Simulation summary

Within DFT-LDA, a (100) slab of monoclinic Y2IrGe (P2_1/m) (10.7 Å film) is found to have a work function Φ of 3.77 eV.

A (100) slab of tetragonal ZrSnO4 (I-4m2) (9.9 Å film) was studied in r2SCAN meta-GGA, where its calculated bandgap energy equals 3.00 eV.

Within r2SCAN meta-GGA, monoclinic ZrTa3Pt2Ge4 (Cm) is found to have a compression modulus of 181 GPa.

A (11-20) slab of rhombohedral IrRh2Ni2Al5 (R3m) (4.2 Å film) was studied in HSE12s, where its calculated bandgap energy equals 0.00 eV.

orthorhombic SrLaIr2Ge4 (Amm2) was studied in v2-sregTM, where its calculated bandgap energy equals 0.00 eV.

Within r2SCAN meta-GGA, Mo substituting for Al in rhombohedral LaAlO3 (R-3c) (1 in 8) (remark: doubtful) is found to have a largest local spin magnetic moment μ_spin of 1.726 μB.

Mg4ZnIn5 (P4/mmm) was studied in HISS, where its calculated bandgap energy equals 0.00 eV.

Within PET-MAD-S 1.6 (machine-learned potential), the (001) surface of Ba2InO4 (I4/mmm) (6.6 Å film) is found to have a specific surface energy of 0.60 J m⁻².

β-NaFeO2-type magnesium silicon nitride was studied in r2SCAN+rVV10, where its calculated width of the largest electronic gap close to E_F equals 4.750 eV and its calculated energy gap between occupied and unoccupied states equals 4.750 eV. As measured, MgSiN2 (Pna21) has a band gap of 5.6 eV (wurtzite-type superstructure, orthorhombic, powder, X-ray absorption and emission spectroscopy).

A neutral yttrium-on-tellurium antisite (Y_Te) (site 1 of 2) in rhombohedral Y8SiBi3Te4 (R-3m) (32-atom cell, from the pure elements) was studied in r2SCAN+rVV10, where its formation energy E_f equals 5.63 eV.

Within TM, a substitutional nickel impurity at the palladium site (Ni_Pd) (site 4 of 4) in tetragonal Pd9CuBi2 (P4/mmm) (1 in 18) is found to have a density of electronic states g(E) within roughly 0.4 eV on either side of the Fermi level of 0.655 states/eV per atom, a spin polarization around the Fermi energy of -12.84 %, a total magnetic moment per cell of 1.314 μB and a largest local spin magnetic moment μ_spin of 0.583 μB.

B substituting for C in Rb2HgC4N4 (Fd-3m) (1 in 16) was studied in DD-r2SCANH (remark: doubtful), where its calculated width of the largest electronic gap close to E_F equals 4.764 eV.

A neutral Rh-on-La antisite in La3Rh2AgIn3 (P31m) (27-atom cell, from the pure elements) was studied in HSE06 hybrid DFT (remark: doubtful: it includes the strain energy of another functional's geometry), where its formation energy E_f equals 1.97 eV.

A (110) slab of cubic CaYAuGe (F-43m) (7.5 Å film) was studied in r2SCAN meta-GGA, where its specific surface energy equals 0.84 J m⁻².

A substitutional gold impurity at the silver site (Au_Ag) in trigonal NiAgCu2In2 (P3m1) (1 in 6) was studied in DFT-LDA, where its density of electronic states g(E) within roughly 0.4 eV on either side of the Fermi level equals 0.347 states/eV per atom.

Within DFT-LDA, the (10-10) surface of YCuIn (P-62m) (6.4 Å film) is found to have a calculated bandgap energy of 0.00 eV.

Within DFT (PBEsol), a substitutional indium impurity at the scandium site (In_Sc) in trigonal RbScGeBr6 (P312) (1 in 6) is found to have a ΔE_sub of 3.74 eV.

BaCaZn2Sn2 (Cm) was studied in BEEF-vdW (remark: doubtful: it includes the strain energy of another functional's geometry), where its excess enthalpy over a mechanical mixture of P63mc CaZnSn and P63mc BaZnSn equals 5.712 meV atom⁻¹.

Within DFT (PBEsol), a neutral Mn-on-Pd antisite (next to 10 Fe and 2 Mn) in Mn5Fe7Pd2Ni2 (Pm) (32-atom cell) (remark: doubtful) is found to have a density of electronic states g(E) within roughly 0.4 eV on either side of the Fermi level of 1.270 states/eV per atom, a spin polarization around the Fermi energy of -1.36 %, a total magnetic moment per cell of 27.27 μB and a largest local spin magnetic moment μ_spin of 2.621 μB.

Within HSE06 hybrid DFT, the (100) surface of SrAuP (I41md) (4.3 Å film) (remark: doubtful: this k-mesh is coarse for a metal) is found to have an electron affinity χ of 1.56 eV.

Within DD-RSH-CAM, a substitutional indium impurity at the thallium site (In_Tl) (site 1 of 2) in rhombohedral RbLaTl2I6 (R3) (1 in 6) is found to have a calculated width of the largest electronic gap close to E_F of 4.359 eV and a calculated energy gap between occupied and unoccupied states of 4.359 eV.

monoclinic Sr4Sn2Bi5 (P2/m) was studied in r2SCAN+SOC, where its density of electronic states g(E) within roughly 0.4 eV on either side of the Fermi level equals 0.442 states/eV per atom.

Within DFT-LDA, a neutral potassium self-interstitial (K_i) in antifluorite potassium hexabromoiridate (36-atom cell, from the pure elements) (remark: doubtful: it includes the strain energy of another functional's geometry) is found to have a formation energy E_f of -3.25 eV.

Within r2SCAN meta-GGA, a (100) slab of orthorhombic NiIn2 (Fddd) (7.9 Å film) is found to have a specific surface energy of 0.82 J m⁻².

Within DD-r2SCANH, a neutral missing zinc atom (V_Zn) (site 2 of 2) in monoclinic HZn2BO4 (P2_1) (32-atom cell) is found to have a calculated width of the largest electronic gap close to E_F of 3.285 eV, a calculated energy gap between occupied and unoccupied states of 2.779 eV, a total magnetic moment per cell of 2 μB and a largest local spin magnetic moment μ_spin of 0.707 μB. In experiments on undoped HZn2BO4 (P21), the band gap is 5.33 eV (powder, 295 K, diffuse reflectance).

Within AM05, a neutral I-on-Br antisite (5-fold site) in Rb2MoBr5I (I4mm) (36-atom cell) is found to have a density of electronic states g(E) within roughly 0.4 eV on either side of the Fermi level of 0.415 states/eV per atom, a spin polarization around the Fermi energy of 98.69 %, a total magnetic moment per cell of 7.999 μB and a largest local spin magnetic moment μ_spin of 1.694 μB.

A (010) slab of monoclinic Cu2I3 (Cc) (18.4 Å film) was studied in BEEF-vdW (remark: doubtful: it includes the strain energy of another functional's geometry), where its specific surface energy equals 0.16 J m⁻².

A two-dimensional crystal of monoclinic TaSnSSe3 (Pm) (1 layer) was studied in r2SCAN+D3(BJ) (remark: doubtful), where its work function Φ equals 5.26 eV.

A (010) slab of monoclinic InGaP2 (Cm) (4.0 Å film) was studied in r2SCAN meta-GGA, where its electron affinity χ equals 3.56 eV.

Within DFT (PBEsol), a neutral missing ruthenium atom (V_Ru) in tetragonal Ta3Ru2Al (P4/mmm) (24-atom cell, from the pure elements) is found to have a formation energy E_f of 2.35 eV.

P substituting for O (3-fold site) in AgGaO2 (Pna21) (1 in 16) was studied in HSE06 hybrid DFT, where its a equals 5.541 Å, its lattice constant b equals 7.251 Å, its lattice parameter c equals 5.643 Å, its average distance from the dopant site to its 2 nearest neighbors equals 2.303 Å and its lattice volume change on a per-atom basis equals 2.569 %.

Within vdW-DF2, Cu2HgSiTeS3 (Cm) is found to have a volume of 24.1 Å³/atom.